Task: estimate the DFT (r2SCAN) result for CsNaCd2Sb2 (P-3m1) (+3% uniaxial strain along [1-100]).
Answer: volume 33 Å³/atom

Q: What does DFT (r2SCAN) give for SnZn<sub>2</sub>SeS<sub>2</sub> (C2/m, #12)?
A: The computed band gap is 0.4 eV.

Q: What does MS0 give for RuNiAl<sub>2</sub> (P4/mmm, #123)?
A: The density of states within about 0.2 eV of the Fermi level is 0.330 states/eV per atom and the mean Fermi velocity is 5.558 10⁵ m/s.

Q: What does GFN1-xTB (tight binding) give for rutile RuO<sub>2</sub> (biaxially strained by -3% in the (001) plane)?
A: The energy relative to the unstrained cell is 17.55 meV/atom and the mean in-plane stress, positive in tension is -10.20 GPa.

Q: What does DFT (r2SCAN) give for CaLaRu<sub>4</sub>Ge<sub>4</sub> (P4/mmm, #123) (remark: without LO-TO splitting)?
A: The top optical phonon is 287 cm-1.

Q: What does DFT (r2SCAN) give for CdZn<sub>3</sub>O<sub>4</sub> (R-3m, #166) (biaxially strained by -2% in the (0001) plane)?
A: The volume is 10 Å³/atom.

Task: estimate the r2SCAN+rVV10 result for Mn<sub>4</sub>ZrFe<sub>5</sub> (P4/mmm, #123) (pressurized to 6 GPa).
Answer: net moment 1.5 μB/atom

Task: estimate the SevenNet-0+D3(BJ) (machine-learned potential) result for AgH<sub>4</sub>C<sub>2</sub>N<sub>3</sub>Te<sub>2</sub> (P2<sub>1</sub>/c, #14) (remark: doubtful: it relaxed to a cell whose proportions differ from the given one's by over 8%).
Answer: lowest optical phonon at the zone centre (negative if imaginary) 18.66 cm⁻¹

Q: What does rVV10 give for CdSnBi<sub>2</sub> (P4/mmm, #123)?
A: The volume is 30 Å³/atom.

Task: estimate the PET-OMat-S (machine-learned potential) result for Yb<sub>2</sub>Co<sub>3</sub>NiSi<sub>4</sub> (C222, #21).
Answer: volume 14 Å³/atom

Q: What does DFT (r2SCAN) give for CoCuAs (F-43m)?
A: The density is 7.945 g/cm³, the mean distance to the nearest neighbour is 2.375 Å, the lattice constant a is 5.485 Å and the mean distance from the Cu site to its 4 nearest neighbours is 2.375 Å.

Task: estimate the rev-vdW-DF2 result for MnIr<sub>3</sub>O<sub>8</sub> (R-3m, #166).
Answer: density 8.970 g/cm³, mean distance to the nearest neighbour 1.978 Å, lattice constant a 6.169 Å, lattice constant c 12.80 Å and mean distance from the Ir site to its 6 nearest neighbours 2.019 Å

In the lab, Mo2N (I41/amd) shows a formation enthalpy of -69.61 kJ/mol (powder, 298 K, combustion calorimetry).
Q: What does DFT-PBEsol give for Mo<sub>2</sub>N (I4<sub>1</sub>/amd, #141)?
A: The energy of formation is -0.4 eV/atom.

Task: estimate the DFT (r2SCAN) result for Y4RuNi3 (I4/mmm) (-1.5% biaxial strain in the (001) plane).
Answer: strain normal to the (001) plane 1.333 %

Q: What does SevenNet-0 (machine-learned potential) give for ScRhCoSi<sub>2</sub> (F222, #22)?
A: The volume is 15 Å³/atom.

Task: estimate the HISS result for TiZr<sub>3</sub>SSe<sub>7</sub> (P3m1, #156).
Answer: computed band gap 1.0 eV